Computed values

## BaAs3 (barium arsenide) (C2/m), uniaxial strain ε = +1% along [001]
r²SCAN-L results
average DOS within approximately ±0.2 eV of the Fermi level: 0.063 states/eV per atom

## ε-FeSi (P213)
GGA-PBEsol results
volume per atom: 11 Å³ per atom

## In3GaS4 (indium gallium sulfide) (Cm)
TPSSh results
calculated VBM–CBM gap: 1.6 eV

## Ru6Cd5P (Immm), at 10 GPa
HSE results
calculated VBM–CBM gap: 0.0 eV

## Cu2ZnSiS4 (Pmn21), uniaxial strain ε = +4.5% along [010]
MACE-MPA-0 (machine-learned potential) results
strain energy: 9.298 meV atom⁻¹
uniaxial stress σ (positive in tension): 3.572 GPa

## V5Pd7 (C2/m)
GGA-PBEsol results
volume per atom: 14 Å³ per atom

## C8H6I4 (P-1), at 1.5 GPa
rVV10 results
volume per atom: 15 Å³ per atom

## HfSnMnN (hafnium tin manganese nitride) (Cmcm)
rVV10 results
volume per atom: 18 Å³ per atom

## fluorite-type GeO2
GGA-PBEsol results
heat of formation: -1.1 eV per atom
experimental value: GeO2 (phase not stated): formation enthalpy = -536.8 kJ/mol (298 K)

## Ga4B3P7 (R3)
r²SCAN results
directionally averaged hole effective mass (harmonic mean): 0.277 m₀

## Ba2Pb2Sb2O (I4/mmm)
r²SCAN results
heat of formation: -1.1 eV per atom

## Fe2ZnSi (iron zinc silicide) (P4/mmm)
GGA-PBEsol results
m_L (most magnetic element): 0.033 Bohr magnetons

## Pb2CdBr6 (P-31m)
LDA results
volume per atom: 30 Å³ per atom

## K2SrZn2S4 (C2/m)
GGA-PBEsol results
mean distance d_avg of the 14 nearest atoms from the K site: 3.578 angstrom

## Mo-Ir compound MoIr2 (P6/mmm), constrained to the MoNi2 lattice
WC results
average DOS within approximately ±0.2 eV of the Fermi level: 0.685 states/eV per atom

## chalcopyrite AgGaS2 (I-42d), (110)-plane biaxial strain: -0.8%
GGA-PBEsol results
volume per atom: 21 Å³ per atom
experimental value: unstrained AgGaS2 (I-42d): volume = 21.15 Å³/atom (diffraction)

## Ga4Al2P3As3 (Pm), uniaxial strain ε = +2.4% along [100]
r²SCAN results
average electron effective mass: 0.21 m₀

## Au-In-Bi compound Au8In2Bi (P-1), (100)-plane biaxial strain: -1.6%
OFR2 results
average DOS within approximately ±0.4 eV of the Fermi level: 0.325 states/eV per atom

## CaAuAs (calcium gold arsenide) (P-62m)
PBEsol+D3(BJ) results
structural energy difference relative to the P-6m2 form: -47.55 meV atom⁻¹

## PbNb2O6 (lead niobium oxide) (Pmma)
GGA-PBEsol results
volume per atom: 14 Å³ per atom
experimental value: PbNb2O6 (R3m): volume = 13.62 Å³/atom (diffraction)

## trirutile-type MgTa2O6, (001)-plane biaxial strain: -3%
LDA results
average electron effective mass: 1.26 m₀

## Ti-Zr-Co compound Ti2ZrCo3 (P4/mmm)
r²SCAN results
lowest zone-center optical phonon frequency (negative if imaginary): 90.14 cm-1

## VFe8 (I4/mmm)
PBEsol+DMFT results
highest long-lived on-site d-electron moment in the paramagnetic (PM) phase: 1.652 Bohr magnetons
largest instantaneous d-electron local moment: 2.276 Bohr magnetons

## Ta-Hf-W compound Ta3Hf2W3 (Immm)
r²SCAN+SOC results
remark: doubtful: it includes the strain energy of another functional's geometry
heat of formation: 0.1 eV per atom